{"formula": "MnI2O6", "sg": "P2_1", "xc": "PBE+U", "largest single-site spin moment (m_max) [Bohr magnetons]": 4.610, "experiment": "ordered moment 4.26 μB (for Mn, 1.6 K, neutron powder diffraction)"}
{"formula": "PbNdZnTaO6", "sg": "F-43m", "xc": "LAK", "largest single-site spin moment (m_max) [Bohr magnetons]": 2.950}
{"formula": "Li6Mn5O10", "sg": "P1", "xc": "r2SCAN", "largest single-site spin moment (m_max) [Bohr magnetons]": 4.460}
{"formula": "CaTi2Ga2", "sg": "P4/nmm", "case": "with the lattice vectors of CaTi2Pb2", "xc": "PBE", "largest single-site spin moment (m_max) [Bohr magnetons]": 1.352}
{"formula": "ramsdellite manganese dioxide", "case": "(001)-plane biaxial strain: -1.5%", "xc": "PBE+U", "largest single-site spin moment (m_max) [Bohr magnetons]": 2.848, "experiment": "unstrained MnO2 (rutile, P42/mnm): ordered moment 2.34 μB (for Mn, neutron scattering)"}
{"formula": "CsVBr3", "sg": "P6_3/mmc", "case": "FM spin arrangement", "xc": "PBEsol", "largest single-site spin moment (m_max) [Bohr magnetons]": 2.478, "experiment": "CsVBr3 (CsNiCl3 type, P63/mmc): ordered moment 1.8 μB (for V, extrapolated to 0 K, neutron diffraction)"}
{"formula": "Li2MnSbO4", "sg": "Pmn2_1", "xc": "r2SCAN", "largest single-site spin moment (m_max) [Bohr magnetons]": 4.370}
{"formula": "FeTeO4", "sg": "Cmmm", "xc": "HSE06", "remark": "not the ground state", "largest single-site spin moment (m_max) [Bohr magnetons]": 3.984}
{"formula": "Li2CuMn3O8", "sg": "R-3m", "xc": "PBE+U", "largest single-site spin moment (m_max) [Bohr magnetons]": 3.180}
{"formula": "Ag2MnO2F", "sg": "P-3m1", "xc": "PBE+U", "largest single-site spin moment (m_max) [Bohr magnetons]": 4.110}
{"formula": "Gd2Au2Cd", "sg": "P4/mbm", "xc": "PBE+U", "largest single-site spin moment (m_max) [Bohr magnetons]": 7.000}
{"formula": "NiS2O5", "sg": "C2/c", "xc": "r2SCAN", "largest single-site spin moment (m_max) [Bohr magnetons]": 1.720}
{"formula": "NiCO3", "sg": "R-3c", "xc": "LDA", "remark": "not the ground state", "largest single-site spin moment (m_max) [Bohr magnetons]": 1.574, "experiment": "ordered moment 1.9 μB (for Ni, at 4.5 K, by neutron diffraction, on a powder)"}
{"formula": "sodium manganese dioxide", "sg": "P-1", "case": "+1% uniaxial deformation along [001]", "xc": "PBE", "largest single-site spin moment (m_max) [Bohr magnetons]": 3.067, "E_strained − E_unstrained [meV atom⁻¹]": 0.482, "uniaxial stress σ (positive in tension) [GPa]": 1.404, "experiment": "unstrained NaMnO2 (P-1): ordered moment 2.92 μB (for Mn, neutron powder diffraction)"}
{"formula": "LaNiIn4", "sg": "Cmcm", "xc": "PBE", "largest single-site spin moment (m_max) [Bohr magnetons]": 0.000}
{"formula": "CoTeVO6", "sg": "P4_2nm", "xc": "PBE+U", "largest single-site spin moment (m_max) [Bohr magnetons]": 2.710}